crystal	symmetry	case	method	remark	result	observed
zinc-blende Si₀.₅Ge₀.₅	#216	-	PET-OMat-S (machine-learned potential)	-	volume per atom 22 A^3/atom	-
MnP-type palladium monogermanide	-	(001) face, 9.5 Å slab	PBE	-	nearest-neighbor distance averaged over all atoms 2.519 Å; slab thickness between the outermost nuclei 8.483 Å; separation of the closest pair of atoms 2.491 Å	-
In4TeSSe2	Cm	-	PET-MAD-S 1.6+D3(BJ) (machine-learned potential)	-	formation energy from the elements -0.6 eV/atom	-
PdPtCl₄	-	atomically thin sheet	LDA	doubtful	ionisation energy 6.5 eV	-
TaNbCN	#160	(112̄0) face, 7.8 Å slab	PBEsol	-	work function φ 4.0 eV	-
In₄AsP₂Sb	#121	-	HSE06	doubtful: it includes the strain energy of another functional's geometry	energy of mixing ΔE_mix (reference states: In₄P₃Sb and In₄As₃Sb, both in space group I4̄2m) 7.274 meV/atom	-
PdNiGe₂	#11	(010) face, 7.1 Å slab	PBEsol	doubtful: it includes the strain energy of another functional's geometry	surface energy σ 1.6 J m⁻²	-
silicon diselenide (SiSe₂)	#122	(110) face, 6.0 Å slab	PBE+D3	doubtful: it includes the strain energy of another functional's geometry	surface energy σ 0.6 J m⁻²	-
Bi₃SbTe₆	-	atomically thin sheet	PBE	-	electron affinity (EA) 4.2 eV	-
NiCuAl2	P4/mmm	(110) surface, 10.2 Å film	LDA	doubtful: it includes the strain energy of another functional's geometry	surface energy σ 1.6 J m⁻²	-
YScN₂	-	thin (110)-oriented layer, around 10 Å thick, {100} surface in the parent cubic setting, substitutional Ga on the outermost Y sites	PBEsol	-	ionisation energy 4.8 eV	-
In₅AlAsNSb₄	#6	-	PET-OMAD-S (machine-learned potential)	-	bulk elastic modulus 49 GPa	-
NbWSSe₃	#156	neutral Se-on-S antisite (SeS), periodic cell with 24 atoms	GFN1-xTB (tight binding)	doubtful: it relaxed to a cell whose proportions differ from the given one's by over 8%	N(E) within ~0.4 eV of EF 0.530 states/eV per atom	-
Sn2GeSTe2	P3m1	neutral Te-on-Ge antisite, 24-atom cell	PBE	-	mean outward NN displacement Δr around the defect 0.106 Å; largest host-atom relaxation distance 0.507 Å	-
HgZn₂S₃	#156	Se substituting for S (SeS) (site 5 of 6), sublattice concentration 1/18	PET-OMAD-S (machine-learned potential)	-	substitutional energy 0.3 eV	-
scheelite-type yttrium arsenate	-	(001) face, 11.1 Å slab	PET-MAD-S 1.6 (machine-learned potential)	-	surface energy σ 0.9 J m⁻²	-
NaBH8O7	P-1	-	LDA	-	computed maximum gap around the Fermi energy 3.860 eV; computed highest occupied to lowest unoccupied eigenvalue gap 3.860 eV	-
K4ZnAsP	R3m	-	MACE-MPA-0 (machine-learned potential)	-	polycrystalline shear modulus in the Voigt-Reuss-Hill approximation 7.74 GPa; polycrystalline Young's modulus (Hill) 19.77 GPa; highest Γ-point phonon frequency of the simulation cell 380.8 1/cm; Poisson's ratio νH in the Hill approximation 0.276; speed of sound (longitudinal, polycrystalline) 3.394 km/s; S-wave velocity of the polycrystalline material 1.887 km/s	-
ordered InSb₀.₅As₀.₅	#115	-	HSE06	doubtful: it includes the strain energy of another functional's geometry	energy of mixing ΔE_mix (reference states: InSb and InAs, both in space group F4̄3m) 26.13 meV/atom	-
ordered Ge₁.₅Si₁.₅N₄	#166	C substituting for N (CN) (next to 2 Ge and 2 Si), dopant: C, 12.5%	PBEsol	doubtful: the moment doesn't fit the electron count, so bands are partly filled on this k-mesh	net spin magnetisation per cell 0.805 μ_B; largest on-site spin moment 0.261 μ_B	-
beta-GaSe	P63/mmc	sheet, 1 layer	MS2	doubtful: it includes the strain energy of another functional's geometry	formation energy from the elements -0.6 eV/atom	-
molybdenum diphosphide (MoP₂)	#12	(100) face, 3.7 Å slab	r2SCAN	-	computed energy gap 0.0 eV	bulk MoP2 (orthorhombic Cmc21): band gap 0 eV (metallic, no gap)
SiO2	C2	neutral O interstitial, 24-atom cell	HSE06@PBE	-	computed maximum gap around the Fermi energy 7.101 eV; computed highest occupied to lowest unoccupied eigenvalue gap 7.101 eV	undoped SiO2 (phase not stated): band gap 9.0 eV (indirect)
MoSSe	#156	Sb substituting for Mo (SbMo) (site 4 of 4), dopant: Sb, 25%	PBE+D3(BJ)	-	cell length a 3.269 Å; lattice parameter c 25.25 Å; average of the 6 shortest interatomic distances from the doping site 2.719 Å; per-atom volume change ΔV/V0 5.585 %	-